calcite-type gallium borate, at the r2SCAN geometry | HISS | computed least direct gap: 7.52 eV
BiCu3O2(SeO3)2Cl (Pmmn) | r2SCAN+D4 | volume: 14.6 Å³/atom [lab value: volume = 14.73 Å³/atom (diffraction)]
CrB-type scandium monosilicide (Cmcm) | DFT-r2SCAN | volume: 18.1 Å³/atom
MgTe2O5 (Pbcn) | DFT-r2SCAN | static dielectric constant: 14.6 [lab value: static permittivity = 10.5 (ceramic, at 5.3 GHz)]
Sc5Si3 (P63/mcm) | revPBE+D3 | formation energy: -0.87 eV/atom [lab value: formation enthalpy = -719.1 kJ/mol (solute-solvent drop calorimetry at 1473 K)]
cubic strontium fluoride | MACE-MPA-0 (a learned potential that was trained on PBE), at its own relaxed structure and not DFT's | formation energy: -3.92 eV/atom [lab value: formation enthalpy = -1217 kJ/mol (fluorite)]
wolframite-type manganese molybdate (P2/c) | PBE+U | static dielectric constant: 19.1 [lab value: MnMoO4 (C2/m): static permittivity = 9.32 (polycrystal, 97% dense, microwave dielectric measurement)]
scheelite calcium tungstate | r2SCAN0 | volume: 12.8 Å³/atom [lab value: volume = 13.04 Å³/atom (298 K, diffraction)]
calcite-type vanadium borate | SCAN | volume: 8.9 Å³/atom [lab value: volume = 8.64 Å³/atom (diffraction)]
C15 LuRh2 (Fd-3m) | vdW-DF-cx | formation energy: -0.73 eV/atom
rock-salt europium telluride | rVV10 | volume: 34.9 Å³/atom [lab value: volume = 35.68 Å³/atom (diffraction)]
Eu2O2(SO4) (C2/c) | DFT-PBE | lattice constant a: 13.806 Å | lattice constant b: 4.256 Å | lattice constant c: 8.276 Å | cell angle β: 107.88 degrees
Heusler LiPd2Ge (Fm-3m) | vdW-DF-cx | formation energy: -0.60 eV/atom
GdPdBi (F-43m) | HSEsol | isotropic shear modulus: 45.9 GPa | isotropic Young's modulus: 118 GPa | isotropic Poisson's ratio: 0.286 | elastic constant C11: 151 GPa | elastic constant C12: 62.0 GPa | elastic constant C13: 62.0 GPa [lab value: Young's modulus = 102 GPa (half-Heusler, polycrystal, PEM)]
MnP-type rhodium germanide | vdW-DF2 | lattice constant a: 5.775 Å | lattice constant b: 3.719 Å | lattice constant c: 6.527 Å [lab value: a = 5.704, b = 3.215, c = 6.504 Å (orthorhombic MnP-type, Pnma setting, single crystal X-ray diffraction, on the paper's own axes)]
CdI2-type manganese(II) iodide | PBE0 (remark: in its own antiferromagnetic order) | magnetic moment: 0.00 μB/atom
antifluorite rubidium oxide | vdW-DF-cx | lattice constant a: 6.717 Å [lab value: a = 6.74 Å (fluorite, X-ray diffraction)]
Eu2ZnGe2OS6 (P-421m) | r2SCANh | volume: 22.6 Å³/atom
gadolinium aluminate perovskite | DFT-r2SCAN | bulk modulus: 203 GPa [lab value: bulk modulus = 191 GPa (orthorhombic perovskite, single crystal, single-crystal XRD)]
K2Ce(PO4)2 (I41/amd), at the r2SCAN geometry | PBE0 | computed band gap: 3.93 eV [lab value: K2Ce(PO4)2 (P21/c): band gap = 2.46 eV (optical absorption)]
GdAg2 (I4/mmm) | optB86b-vdW | lattice constant a: 3.731 Å | lattice constant c: 9.294 Å [lab value: a = 3.743, c = 9.352 Å (diffraction)]
terbium phosphate (TbPO4) (I41/amd) | BLYP | electronic permittivity: 3.23
filled skutterudite PrFe4P12 | PBEsol, at 300 K with vibrations, on the crystal relaxed again in that | volume: 13.8 Å³/atom [lab value: volume = 14.03 Å³/atom (diffraction)]
antifluorite potassium sulfide, r2SCAN+rVV10 optimized structure | G₀W₀@r2SCAN | computed band gap: 4.37 eV
rock-salt LaN (Fm-3m) | DFT-HSE06 | formation energy: -1.38 eV/atom [lab value: formation enthalpy = -71.5 kcal/mol (298 K)]
orthorhombic BeSiN2 (Pna21) | PBE+D3 | lattice constant a: 4.962 Å | lattice constant b: 5.726 Å | lattice constant c: 4.663 Å [lab value: a = 4.977, b = 5.747, c = 4.674 Å (diffraction, on the paper's own axes)]
cesium tin(IV) iodide double perovskite | HSEsol (remark: the highest polar mode's) | TO phonon at Γ: 169 cm⁻¹
Li2Pt3B (P4332) | vdW-DF2 | lattice constant a: 7.018 Å [lab value: a = 6.755 Å]
Zn3In2S6 (P3m1) | revPBE | lattice constant a: 3.947 Å | lattice constant c: 18.717 Å [lab value: a = 3.87, c = 18.9 Å (X-ray diffraction)]
thorium sesquisulfide (Th2S3) (Pnma) | DFT-PBEsol | formation energy: -2.04 eV/atom [lab value: formation enthalpy = -1082.7 kJ/mol (298 K)]
B1 hafnium nitride | optB88-vdW | elastic constant C33: 602 GPa | elastic constant C44: 113 GPa | elastic constant C66: 113 GPa [lab value: C44 = 150 GPa (295 K, neutron scattering)]
thallium chloride (TlCl) (Pm-3m) | AM05 | volume: 27.9 Å³/atom [lab value: volume = 29.68 Å³/atom (diffraction)]